First-principles data

compound & space group & system & theory & remark & result & measured \\
\hline
AgCuGa2O4 & P-6m2 & - & PBEsol & - & formation energy per atom -1.3 eV/atom & - \\
CaAg2La & Fm-3m & - & PBEsol & - & formation energy per atom -0.3 eV/atom & - \\
GaAlN$_2$ & R3m, no. 160 & biaxially strained by +1% in the (10$\bar{1}$0) plane & RS-DDH+SOC & - & calculated minimum vertical band gap 4.078 eV & - \\
LiZn$_2$AlO$_4$ & I$\bar{4}$2m, no. 121 & - & rigid-ion Morse (force field) & - & C44 72.47 GPa; Voigt-Reuss-Hill Poisson ratio ν$_{VRH}$ 0.373; aggregate compressional wave velocity V$_P$ 6.617 km/s; polycrystalline transverse sound velocity 2.976 km/s; elastic Debye temperature θ$_D$ 452.4 K & - \\
rhombohedral CdMn$_2$Y & R3m & - & PBEsol & doubtful & cell volume per atom 19 Å^3/atom & - \\
LuGa4N5 & I4/m & - & PBEsol & - & cell volume per atom 10 Å^3/atom & - \\
CaMnSn & P4/nmm & - & M06-SX & - & maximum atom-resolved spin moment 4.359 μ_B & - \\
tilasite (CaMgAsO$_4$F) & - & - & r2SCAN & - & cell parameter a 6.698 Å; b lattice parameter 8.944 Å; c lattice constant 7.066 Å; crystallographic density D$_x$ 3.801 g/cm3; mean NN distance 1.815 Å; β (conventional cell) 113.4 degrees & a = 6.691, b = 8.958, c = 7.577 Å (powder X-ray diffraction, on the paper's own axes), density 3.77 g/cm³ (tilasite, measured specific gravity) \\
SbSe2 & C2/m & - & r2SCAN+D3(BJ) & - & cell parameter a 11.28 Å; b lattice parameter 4.031 Å; c lattice constant 7.939 Å; crystallographic density D$_x$ 5.466 g/cm3; mean NN distance 2.512 Å; β (conventional cell) 109.6 degrees & - \\
Zr3S3Se2Te & Cm & -1.5% biaxial strain in the (001) plane & OFR2 & - & DOS within ~0.2 eV of E$_F$ 0.112 states/eV per atom & - \\
K$_2$HgSnSe$_4$ & I$\bar{4}$2m, no. 121 & at p = 2 GPa & PBEsol & - & cell volume per atom 26 Å^3/atom & K2HgSnSe4 (I-42m) at ambient pressure: volume 28.27 Å³/atom (diffraction) \\
RhAg$_2$ & I4/mmm, no. 139 & - & PBEsol & - & bulk modulus K 160 GPa & - \\
FeGa & Pm$\bar{3}$m, no. 221 & - & PBEsol & - & DOS within ~0.2 eV of E$_F$ 1.147 states/eV per atom; average v$_F$ 2.774 10⁵ m/s; DOS spin polarization near E$_F$ -74.15 %; maximum atom-resolved spin moment 0.748 μ_B & - \\
BaLaTe$_2$ & R$\bar{3}$m, no. 166 & - & HSE06 & - & cell volume per atom 38 Å^3/atom & - \\
hexagonal diamond Si & - & biaxially strained by -3% in the (10$\bar{1}$0) plane & r2SCAN & - & calculated band gap 0.0 eV & unstrained Si (4-layer polytype, P63/mmc): band gap 1.2 eV (optical transmission) \\
CaZrCu$_2$ & P4/mmm, no. 123 & in the CaZrIr$_2$ lattice & AM05 & doubtful & average v$_F$ 3.362 10⁵ m/s & - \\